[GGA-PBEsol] iron palladium (Pm-3m), at 4.5 GPa (remark: not the ground state): calculated band gap = 0.00 eV
[GGA-PBE] Zn2CdSSe2 (P3m1), at 0.5 GPa: calculated band gap = 1.26 eV
[HSE] Ga2SiTe (P3m1), -1% biaxial strain in the (0001) plane: calculated band gap = 0.29 eV
[GGA-PBEsol] ordered Ga0.5Al0.5N (P4/mmm), on the lattice of ScAlN2: calculated band gap = 0.37 eV
[HSE06@PBE] NbGaPb2O6 (P4/mmm), +1% biaxial strain in the (100) plane: calculated band gap = 2.81 eV
[HSE06@PBE] spinel cadmium aluminum oxide (Fd-3m), +1.6% uniaxial strain along [001]: calculated band gap = 4.38 eV
[HSE06@PBE] barium monoselenide (Fm-3m), on the lattice of BaS: calculated band gap = 2.45 eV; vs lab value: unstrained BaSe (Fm-3m): band gap = 3.7 eV
[GGA-PBE] V2CaAs2 (P-3m1), -0.75% biaxial strain in the (0001) plane: calculated band gap = 0.00 eV
[WC] AuNaC2N2 (R-3), -1% biaxial strain in the (0001) plane: calculated band gap = 1.29 eV
[HSE06@PBE] ferroelectric LiTaO3 (R3c), +2% uniaxial strain along [11-20]: calculated band gap = 5.58 eV; vs lab value: unstrained LiTaO3 (R3c): band gap = 4.7 eV
[GGA-PBE] AsSb3 (Cm), +1% biaxial strain in the (100) plane: calculated band gap = 0.00 eV
[PBE0] InGaBN3 (P3m1): calculated band gap = 2.53 eV
[HSE06@PBE] Ga7P4As3 (R3), -0.5% biaxial strain in the (0001) plane: calculated band gap = 2.10 eV
[HSE06@PBE] Y2GeSiO7 (Pm), -2% biaxial strain in the (001) plane: calculated band gap = 6.00 eV
[HSE06@PBE] NbY3O7 (Cmcm): calculated band gap = 4.79 eV
[HSE] tetragonal PbTiO3 (P4mm): calculated band gap = 3.23 eV
[PBEsol+U] rubidium magnesium trifluoride (Pm-3m): calculated band gap = 7.63 eV
[HSE06@PBE] SnMg2SiO6 (R3): calculated band gap = 5.32 eV
[GGA-PBE] lead scandium tantalum oxide (Pmm2): calculated band gap = 2.54 eV
[AM05] monoclinic copper germanium sulphide: calculated band gap = 0.31 eV; vs lab value: band gap = 1.65 eV (powder, 295 K, quantum-efficiency edge)
[GGA-PBEsol] ScY2BN4 (P2/m) (remark: doubtful: the gap is so narrow that the bands may be crossed or inverted): calculated band gap = 0.05 eV
[r²SCAN] nickel (Fm-3m), -1.5% uniaxial strain along [110]: calculated band gap = 0.00 eV; vs lab value: unstrained Ni (Fm-3m): band gap = 0 eV (a metal, no gap)
[revPBE] Sn2ZrS3Se3 (P3m1): calculated band gap = 0.53 eV
[revPBE] Cd4S2SeTe (P3m1) (remark: doubtful: so small a gap may close between the k-points): calculated band gap = 0.06 eV